{"compound": "Ni2CuTe4S2", "space_group": "Cm", "method": "HSE06+D3(BJ)", "formation energy [eV/atom]": -0.23}
{"compound": "wurtzite InAs", "space_group": "P63mc", "method": "rev-vdW-DF2", "remark": "doubtful: it includes the strain energy of another functional's geometry", "formation energy [eV/atom]": -0.17, "measured": "InAs (F-43m): formation enthalpy = -58.6 kJ/mol (298 K)"}
{"compound": "VNi₃", "space_group": "#194", "method": "MACE-MPA-0 (machine-learned potential)", "formation energy [eV/atom]": -0.24}
{"compound": "Ni5Ga2Si", "space_group": "I4/mmm", "method": "r2SCAN", "formation energy [eV/atom]": -0.34}
{"compound": "CdSnPAs", "space_group": "#24", "method": "HSE06", "formation energy [eV/atom]": -0.18}
{"compound": "AgAlSiTe₂Se₂", "space_group": "#5", "method": "PBEsol", "formation energy [eV/atom]": -0.33}
{"compound": "Ti₂N₂S", "space_group": "#36", "method": "PBEsol", "formation energy [eV/atom]": -1.28}
{"compound": "RuCo2Al3", "space_group": "P4/mmm", "method": "HSE06", "remark": "doubtful: it includes the strain energy of another functional's geometry", "formation energy [eV/atom]": -0.58}
{"compound": "In₂Ga₂S₅Se", "space_group": "#5", "method": "HSE06", "formation energy [eV/atom]": -0.58}
{"compound": "AuAg", "space_group": "#164", "method": "HSE06", "remark": "doubtful: it includes the strain energy of another functional's geometry", "formation energy [eV/atom]": -0.01, "measured": "Ag0.5Au0.5 (alloy, Fm-3m): formation enthalpy = -0.95 kcal/mol, or -0.0412 eV/atom (solid solution)"}
{"compound": "SrFeN₂", "space_group": "#14", "method": "PET-OMat-S (machine-learned potential)", "formation energy [eV/atom]": -0.56}
{"compound": "chalcopyrite copper indium disulfide", "space_group": "#122", "method": "HSE06", "formation energy [eV/atom]": -0.63, "measured": "formation enthalpy = -222 kJ/mol (give or take 0.034, from 902 to 1,110 K, by Knudsen-cell mass spectrometry)"}
{"compound": "scandium orthoniobate", "space_group": "#15", "method": "r2SCAN+D3(BJ)-ATM", "formation energy [eV/atom]": -3.36}
{"compound": "Ca₂MgAsBi", "space_group": "#36", "method": "HSE06", "formation energy [eV/atom]": -1.02}
{"compound": "BeZnSnGeP₄", "space_group": "#82", "method": "PBEsol", "formation energy [eV/atom]": -0.21}
{"compound": "dilithium oxide", "space_group": "#136", "method": "PBEsol", "formation energy [eV/atom]": -1.83, "measured": "Li2O (cubic, Fm-3m): formation enthalpy = -597.9 kJ/mol (298.15 K)"}
{"compound": "SnBiSe3", "space_group": "P21/m", "method": "LDA", "remark": "doubtful: it includes the strain energy of another functional's geometry", "formation energy [eV/atom]": -0.30}
{"compound": "Ti₂W₁₀AlCu₃", "space_group": "#42", "method": "HSE06", "formation energy [eV/atom]": 0.25}
{"compound": "Yb2Ni4AsP3", "space_group": "Amm2", "method": "LDA", "remark": "doubtful: it includes the strain energy of another functional's geometry", "formation energy [eV/atom]": -1.04}
{"compound": "Pt₂PdCu₃", "space_group": "#123", "method": "r2SCAN+SOC", "remark": "doubtful: it includes the strain energy of another functional's geometry", "formation energy [eV/atom]": -0.13}
{"compound": "Sr₃InO", "space_group": "#194", "method": "mBEEF", "remark": "doubtful: it includes the strain energy of another functional's geometry", "formation energy [eV/atom]": -1.39}
{"compound": "La₂Au₂Al", "space_group": "#127", "method": "vdW-DF3-opt1", "remark": "doubtful: it includes the strain energy of another functional's geometry", "formation energy [eV/atom]": -0.72}
{"compound": "rubidium hexafluoroscandate", "space_group": "#225", "method": "WC", "remark": "doubtful: it includes the strain energy of another functional's geometry", "formation energy [eV/atom]": -3.26}
{"compound": "Mn3CoIr2Si6", "space_group": "C2/m", "method": "PBEsol", "formation energy [eV/atom]": -0.53}